6H-ZnS [P63mc], (10-10) surface, 10.9 Å film by HSE06@PBE => calculated minimum direct band gap 2.098 eV; vs observed: bulk ZnS (6H, P63mc): band gap 3.84 eV
SnGe₂Si₉ [Cm, no. 8] by r2SCAN => cell length a 17.19 Å, cell parameter along the b axis 3.937 Å, unit-cell parameter c 7.876 Å, calculated density 3.308 g/cm3, nearest-neighbor distance averaged over all atoms 2.377 Å, conventional unit-cell parameter β 103.2 degrees
(101̄0)-oriented alpha-Ta₂C surface, 8.1 Å thick film by PBE => work function Φ 3.72 eV
ordered Ga₀.₂Al₀.₆In₀.₂Sb [Cm, no. 8] by PBE+D4 => hole effective mass mh* harmonically averaged over directions 0.123 m₀, mixing energy relative to GaAl₄Sb₅ and GaIn₄Sb₅ in the Imm2 structure 3.606 meV atom⁻¹
Hg₂PBr [R3m, no. 160], two-dimensional crystal, N = 2 layers by PBE+D4 => electronic DOS in a window of about ±0.2 eV centered on the Fermi energy 0.113 states/eV per atom
SnGeSb₂Te₅ [Cm, no. 8] by PBEsol (remark: without LO-TO splitting) => top zone-centre optical mode 147 1/cm
(001)-oriented Al₂CuPt surface [P2₁, no. 4], 9.6 Å thick film by AM05 => work function Φ 4.33 eV
(112̄0)-oriented SnAu₂La₂As surface [P6̄m2, no. 187], 7.0 Å thick film by PBEsol => electronic DOS in a window of about ±0.2 eV centered on the Fermi energy 0.441 states/eV per atom
4H-MnSrO₃ [P6₃/mmc, no. 194] by SevenNet-l3i5 (machine-learned potential) (remark: not the ground state) => average volume per atom 12.3 Å³ per atom; vs observed: volume 11.64 Å³/atom (diffraction)
loellingite FeAs₂, neutral iron-site vacancy, 24 atoms per supercell by PBEsol => average outward displacement of the defect's nearest neighbors -0.041 Å, max. displacement of host atoms 0.105 Å
ordered Zn₀.₂₅Cd₀.₇₅Se [I4̄2m, no. 121], two-dimensional crystal, N = 3 layers by LDA => calculated electronic band gap 1.00 eV
HfGeSi4N8 [Pm] by GFN1-xTB (tight binding) (remark: doubtful) => hole effective mass mh* harmonically averaged over directions 2.449 m₀
rock-salt NaBr [Fm-3m], (110) surface, 6.4 Å film by PET-MAD-S 1.6 (machine-learned potential) => surface energy σ 0.35 J m⁻²; vs observed: NaBr (Fm-3m): surface energy 0.178 J/m² ((001) face, extrapolated to 0 K, cleavage or contact angle)
MgZnGeO4 [Imma] by PBEsol => ΔEf -2.09 eV/atom
beta-Ge₃N₄, neutral germanium-site vacancy, 28 atoms per supercell by PBEsol => total spin moment per cell 4.001 μ_B
(010)-oriented In₂YN₃ surface [Immm, no. 71], 9.7 Å thick film by PBE => CBM depth below vacuum 3.71 eV
Ga3AsSb2 [P3m1], Zn substituting for Ga (next to 4 Sb), 1 in 12 by PBE => substitution energy 0.35 eV
ordered LiTa₀.₅Nb₀.₅O₃ [R3̄, no. 148] by MACE-MPA-0+D3(BJ) (machine-learned potential) => Hill-averaged shear modulus GH 96.50 GPa, VRH-averaged elastic modulus E 237.5 GPa, single-crystal elastic constant C11 275.2 GPa, single-crystal elastic constant C12 61.57 GPa, single-crystal elastic constant C13 98.93 GPa, single-crystal elastic constant C33 253.2 GPa
SnIn₃Au₂ [R3m, no. 160] by PBEsol => cell length a 4.648 Å, unit-cell parameter c 22.77 Å
PdNiGeSi [Pm, no. 6] by PBE => electronic DOS in a window of about ±0.4 eV centered on the Fermi energy 0.297 states/eV per atom
(100)-oriented CdBaPF surface [P4/nmm, no. 129], 6.6 Å thick film by PBEsol => ionization potential (IP) 3.70 eV
Pt3Se2Te4 [Cm] by r2SCAN => electronic DOS in a window of about ±0.4 eV centered on the Fermi energy 0.275 states/eV per atom
TiO [P6̄m2, no. 187] by PBEsol+U (remark: doubtful) => electronic DOS in a window of about ±0.2 eV centered on the Fermi energy 0.026 states/eV per atom
monoclinic GaTe, two-dimensional crystal, N = 3 layers by LDA => calculated electronic band gap 0.94 eV; vs observed: GaTe (C2/m): band gap 1.67 eV (nanostructure, 4 layers, room-temperature photoluminescence peak)
rock-salt TaC [Fm-3m], (001) surface, 6.7 Å film by revPBE => electronic DOS in a window of about ±0.2 eV centered on the Fermi energy 0.309 states/eV per atom
rhombohedral MoS₂, two-dimensional crystal, 1 layer thick by rev-vdW-DF2 => ionization potential (IP) 5.96 eV; vs observed: MoS2 (2H monolayer, P63/mmc): ionisation energy 6.02 eV (monolayer, UPS)
AlB3N2P2 [P21/m] by r2SCAN+D3(BJ) => average volume per atom 13.2 Å³ per atom
(001)-oriented MgLiN surface [Pnma, no. 62], 5.0 Å thick film by PBEsol => nearest-neighbor distance averaged over all atoms 1.970 Å, film thickness measured between the outermost atomic centers 4.226 Å, smallest interatomic separation 1.847 Å
Tl₂Pt [I4/mcm, no. 140], neutral thallium-on-platinum antisite defect, Tl-rich case, periodic cell with 24 atoms by r2SCAN+SOC (remark: doubtful: it includes the strain energy of another functional's geometry) => energy of formation 1.02 eV
ordered PbSe₀.₅Te₀.₅ [C2/m, no. 12] by MACE-MPA-0 (machine-learned potential) => average volume per atom 32.8 Å³ per atom
BiIn, (100) thin film, thickness ~12 Å, As replacing the outermost Bi atoms by LDA (remark: doubtful) => electronic DOS in a window of about ±0.2 eV centered on the Fermi energy 0.261 states/eV per atom
tetragonal SnO, two-dimensional crystal, N = 3 layers by PBE+D3(BJ) => cleaving energy 0.58 J m⁻²